First-principles data

PdInTe<sub>4</sub> [C2/m, monoclinic]
functional: r²SCAN+rVV10
occupation n_4d per Pd atom: 9.2
occupied Pd 4d band center relative to the Fermi level: -3.68 eV
occupation n_5s per In atom: 1.2
occupied In 5s band center relative to the Fermi level: -5.88 eV
occupation n_5p per In atom: 1.9
occupation n_5s per Te atom: 1.8

LuPS<sub>4</sub> [P2<sub>1</sub>/c, monoclinic]
functional: r²SCAN+rVV10 shifted to the HSE06 gap
refractive index n for 589 nm light polarised nearly normal to the b–c plane: 2.32
index of refraction along b at a wavelength of 589 nm: 2.40
refractive index n for 589 nm light polarised at 5° to the c axis: 2.49

C<sub>7</sub>H<sub>8</sub>CuIN<sub>2</sub>O<sub>2</sub> [P-1, triclinic]
functional: r²SCAN+rVV10
mean atomic volume: 11 A^3/atom
experiment: volume = 11.41 Å³/atom (296 K, diffraction)

AgAuGa<sub>4</sub> [P4/mmm, tetragonal]
functional: r²SCAN
remark: metallic, and in good metals electrons carry most of the heat
K/G: 5.67
longitudinal wave speed c<sub>L</sub>: 3.34 km/s
sound velocity v<sub>T</sub> (shear mode): 1.26 km/s
mean sound speed: 1.43 km/s
θ<sub>Debye</sub>: 159 K
glass limit of κ<sub>lat</sub>: 0.46 W/mK